Simulation summary

[r2SCAN] Cs3(OH)3·2H2O (Amm2): formation energy = -1.31 eV per atom
[r2SCAN] LaTi2PtAl5 (P4mm): magnetic moment = 0.03 μB per atom
[r2SCAN] CmHf2Ta2C5 (C2/m): shear modulus = 179.6 GPa, Young's modulus = 432 GPa
[r2SCAN] LiReSn4 (I4/mcm): density = 8.69 g/cm³, energy above competing phases = 129 meV/atom, cohesive energy = 3.67 eV/atom, states at Fermi level = 0.62 per eV per atom
[PBE] BiCd2O2(AsO4) (Cmc2_1): density = 6.71 g/cm³, energy above competing phases = -27 meV/atom, cohesive energy = 3.80 eV/atom
[r2SCAN] BeCrVO4 (Pnma): magnetic moment = 0.00 μB per atom
[PBE] BaPt (Fm-3m): calculated least direct gap = 0.31 eV
[r2SCAN] CuO (P6_222): formation energy = -0.68 eV per atom; vs experiment: CuO (tenorite, C2/c): formation enthalpy = -157.3 kJ/mol (298 K)
[r2SCAN] BaRhF6 (R-3m): magnetic moment = 0.12 μB per atom
[r2SCAN] Th3Bi4 (I-43d): magnetic moment = 0.00 μB per atom
[r2SCAN] HfPd2Cd (Fm-3m): density = 12.09 g/cm³, energy above competing phases = 2 meV/atom, cohesive energy = 4.53 eV/atom, states at Fermi level = 0.51 per eV per atom
[PBE] ordered Cs0.75Na0.25Sn (Cmcm): volume = 48.0 Å³ per atom
[r2SCAN] Ca2PbCl6 (P-6): magnetic moment = 0.00 μB per atom
[r2SCAN] magnesiochromite (MgCr2O4): volume = 10.3 Å³ per atom; vs experiment: volume = 10.32 Å³/atom (293 K, diffraction)
[r2SCAN] YPd3B2 (P6/mmm): density = 8.59 g/cm³, energy above competing phases = 276 meV/atom, cohesive energy = 5.20 eV/atom, states at Fermi level = 0.64 per eV per atom
[r2SCAN] Ca2MgPd2 (Immm): density = 4.65 g/cm³, energy above competing phases = -24 meV/atom, cohesive energy = 3.47 eV/atom, states at Fermi level = 0.41 per eV per atom
[r²SCANh] wurtzite-derived CdGeN2: formation energy = -0.11 eV per atom
[r2SCAN] Li3BeO(PO4) (P2_1): volume = 9.0 Å³ per atom
[r2SCAN] Sr2MgH2O2 (I4/mmm): formation energy = -1.92 eV per atom
[r2SCAN] KMnBr4 (I4_1/a): formation energy = -1.24 eV per atom
[HSE06] MgNiO(OH)F (P3m1): calculated least direct gap = 4.22 eV, density = 3.85 g/cm³
[r²SCAN+U] CsMnBr3 (Pm-3m): density = 4.45 g/cm³, energy above competing phases = 31 meV/atom; vs experiment: CsMnBr3 (CsNiCl3 type, P63/mmc): density = 4.3 g/cm³ (298 K, pycnometry)
[r²SCAN+rVV10] K2GdInSe4 (I-42m): largest atomic moment = 7.00 μB, magnetisation = 0.36 T, lead of parallel spins over the best other order = 1 meV per magnetic atom
[r2SCAN] CaBeSiO4 (P1): magnetic moment = 0.00 μB per atom